Calculated properties

formula & symmetry & system & expt. & theory & remark & volume [Å³ per atom] \\
\hline
Li$_4$Cu$_2$La$_3$ & C2/m & - & - & r²SCAN & - & 24.9 \\
pyrochlore indium disilicate & - & +2% biaxial strain in the (001) plane & unstrained In2Si2O7 (C2/m): volume 11.89 Å³/atom (300 K, diffraction) & HSE06 & - & 9.7 \\
SnMn$_2$V & P4/mmm & - & - & r²SCAN & doubtful & 16.4 \\
Nb2Pt3 & I4/mmm & - & - & PBEsol & - & 15.6 \\
aluminium phosphate (AlPO$_4$) & P2$_1$ & - & AlPO4 (P3121): volume 12.89 Å³/atom (diffraction) & r²SCAN & - & 15.3 \\
Cd$_3$Sn$_3$STe$_5$ & Cm & - & - & r²SCAN & - & 29.5 \\
Sr2Ag2PSb & P-6m2 & - & - & PBEsol & - & 25.1 \\
MoTaN$_2$ & Pmm2 & Pmm2 order with 17% unlike pairs & - & PET-OMAD-S (machine-learned potential) & - & 10.3 \\
Ca3HgO & Pm-3m & - & - & r2SCAN-L & - & 22.4 \\
Ga3S4 & C2/m & - & - & PBEsol & - & 18.2 \\
Sc$_2$Rb$_2$P$_2$S & I4/mmm & - & - & r²SCAN & - & 28.0 \\
CB$_4$Cl$_6$O & R3m & at 2 GPa & CB4Cl6O (R3m) at ambient pressure: volume 22.69 Å³/atom (292 K, diffraction) & rVV10 & - & 18.7 \\
CdPbSTe & R3m & at 0.5 GPa & - & PBEsol & - & 26.0 \\
NbTi$_2$CrN$_4$ & R3m & - & - & PBEsol & - & 9.4 \\
ZnCa$_3$O & Pm-3m & -1% biaxial strain in the (110) plane & - & LDA & - & 20.4 \\
LaNiO3 & R-3c & - & volume 11.25 Å³/atom (diffraction) & r2SCAN+SOC & - & 11.1 \\
HfAu$_2$K$_2$Te$_4$ & C222 & - & - & PBEsol & - & 31.0 \\
LaSiO & R-3m & - & - & PBEsol & - & 19.6 \\
SnMgC$_2$N$_4$ & R-3m & - & - & r²SCAN & - & 13.3 \\
IrY$_4$O$_3$ & Cmmm & - & - & PBEsol & - & 16.1 \\
Ti$_3$ScP$_2$ & I4mm & - & - & optB88-vdW & - & 15.6 \\
C4H5NO4S & P-1 & +2% biaxial strain in the (100) plane & unstrained C4H5NO4S (P-1): volume 10.29 Å³/atom (150 K, diffraction) & PET-MAD-S 1.6+D3(BJ) (machine-learned potential) & - & 10.1 \\
ReWMoNbSe$_8$ & Pmm2 & - & - & r2SCAN+D3(BJ) & - & 20.5 \\
CoIr$_2$Zr & P4/mmm & -1.2% biaxial strain in the (100) plane & - & HISS+SOC & - & 14.4 \\
SrO & Pm-3m & - & SrO (Fm-3m): volume 17.19 Å³/atom (298 K, diffraction) & rigid-ion Morse (force field) & - & 14.9 \\
Hf2Zr6ON & P4/mmm & P4/mmm order with 33% unlike pairs & - & r²SCAN & - & 18.7 \\
YZn3Al2 & Cmmm & - & - & r²SCAN & - & 17.4 \\
B2 NiTi & Pm-3m & - & NiTi (P21/m): volume 13.69 Å³/atom (diffraction) & LDA & - & 12.7 \\
MgTa2Pt4Zn & R-3m & - & - & PBEsol & - & 15.8 \\
MgRaAsH & P3m1 & - & - & SCAN+rVV10 & - & 23.6 \\
Hg$_3$Mg$_3$Se$_4$Te$_2$ & P3m1 & at 1 GPa & - & SG4 & - & 28.9 \\
IrRu$_5$Nb$_2$ & Pmmm & - & - & PET-OMat-S (machine-learned potential) & - & 14.9 \\